DFT-PBE predicts that B<sub>6</sub>U (Pm-3m) (compare: mixture) has a V<sub>atom</sub> (PBE) of 9.61 Å^3/atom, a PBE formation energy of -0.288 eV/atom and a largest local magnetic moment in PBE of 2.20 μB.
DFT-PBE gives GeLi (P4/mmm) (compare: structure) a V<sub>atom</sub> (PBE) of 15.89 Å^3/atom and a PBE formation energy of -0.276 eV/atom. Measurements on GeLi (I41/a) find a volume of 17.23 Å³/atom (293 K, diffraction).
DFT-PBE gives CsCl-type AuLu (compare: structure) a V<sub>atom</sub> (PBE) of 22.08 Å^3/atom and a PBE formation energy of -0.862 eV/atom. Experiment gives it a volume of 21.35 Å³/atom (diffraction).
DFT-PBE gives Ti3B2C2 (R-3m) (compare: mixture) a V<sub>atom</sub> (PBE) of 9.50 Å^3/atom and a PBE formation energy of -0.926 eV/atom.
DFT-PBE predicts that beta-thorium chloride (compare: structure) has a V<sub>atom</sub> (PBE) of 28.45 Å^3/atom and a PBE formation energy of -2.215 eV/atom. Measurements on it find a volume of 26.98 Å³/atom (diffraction) and a formation enthalpy of -1193 kJ/mol (298 K).
DFT-PBE predicts that BPd<sub>6</sub>Y<sub>2</sub> (P4/mmm) (compare: structure) has a V<sub>atom</sub> (PBE) of 16.64 Å^3/atom and a PBE formation energy of -0.790 eV/atom.
DFT-PBE predicts that AsRh<sub>4</sub> (Cmmm) (compare: mixture) has a V<sub>atom</sub> (PBE) of 15.22 Å^3/atom, a PBE formation energy of -0.090 eV/atom and a largest local magnetic moment in PBE of 0.00 μB.
DFT-PBE predicts that calcium thioaluminate (CaAl<sub>2</sub>S<sub>4</sub>) (I-4) (compare: structure) has a V<sub>atom</sub> (PBE) of 23.83 Å^3/atom and a PBE formation energy of -1.381 eV/atom.
DFT-PBE gives D03 Ni<sub>3</sub>Sb (compare: mixture) a V<sub>atom</sub> (PBE) of 13.07 Å^3/atom and a PBE formation energy of -0.089 eV/atom. Measurements on Ni3Sb (Pmmn) find a volume of 13.02 Å³/atom (diffraction). Measurements on Ni3Sb (δ, Pmmn) find a formation enthalpy of -75.3 kJ/mol.
DFT-PBE gives Heusler Pd<sub>2</sub>SbY (compare: elements) a V<sub>atom</sub> (PBE) of 19.83 Å^3/atom and a PBE formation energy of -0.853 eV/atom.
DFT-PBE gives δ-TaN (Fm-3m) (compare: structure) a V<sub>atom</sub> (PBE) of 10.77 Å^3/atom and a PBE formation energy of -0.827 eV/atom. Measurements on TaN (P6/mmm) find a volume of 11.28 Å³/atom (diffraction). Measurements on TaN (phase not stated) find a formation enthalpy of -252.4 kJ/mol (298 K).
DFT-PBE predicts that BaSn<sub>3</sub> (P6<sub>3</sub>/mmc) (compare: mixture) has a V<sub>atom</sub> (PBE) of 32.41 Å^3/atom and a PBE formation energy of -0.474 eV/atom. Experiment gives BaSn3 (P63/mmc) a volume of 30.93 Å³/atom (120 K, diffraction) and a formation enthalpy of -46.5 kcal/mol, or -0.504 eV/atom (298 K).
DFT-PBE gives PbBiTe (P3m1) (compare: mixture) a V<sub>atom</sub> (PBE) of 34.39 Å^3/atom and a PBE formation energy of 0.012 eV/atom.
DFT-PBE gives AlCZr<sub>2</sub> MAX phase (P6<sub>3</sub>/mmc) (compare: mixture) a V<sub>atom</sub> (PBE) of 17.43 Å^3/atom and a PBE formation energy of -0.675 eV/atom.
DFT-PBE predicts that BaMo3Te3 (P63/m) (compare: mixture) has a V<sub>atom</sub> (PBE) of 26.51 Å^3/atom and a PBE formation energy of -0.595 eV/atom.
DFT-PBE predicts that dihafnium silicide (Hf<sub>2</sub>Si) (I4/mcm) (compare: elements) has a V<sub>atom</sub> (PBE) of 18.76 Å^3/atom and a PBE formation energy of -0.738 eV/atom. Experimentally, it has a formation enthalpy of -188.3 kJ/mol.
DFT-PBE gives Co2CrO6 (C2/m) (compare: mixture) a V<sub>atom</sub> (PBE) of 9.53 Å^3/atom, a PBE formation energy of -1.260 eV/atom and a largest local magnetic moment in PBE of 1.39 μB.
DFT-PBE predicts that full-Heusler BiDyPd<sub>2</sub> (compare: mixture) (remark: 4f levels left out) has a V<sub>atom</sub> (PBE) of 20.89 Å^3/atom and a PBE formation energy of -0.740 eV/atom.
DFT-PBE predicts that BaCu<sub>2</sub>Sn<sub>2</sub> (C2/m) (compare: mixture) has a V<sub>atom</sub> (PBE) of 24.67 Å^3/atom and a PBE formation energy of -0.354 eV/atom.
DFT-PBE predicts that Cl<sub>2</sub>Li<sub>3</sub>N<sub>3</sub> (C2/m) (compare: mixture) has a V<sub>atom</sub> (PBE) of 14.58 Å^3/atom and a PBE formation energy of -0.966 eV/atom.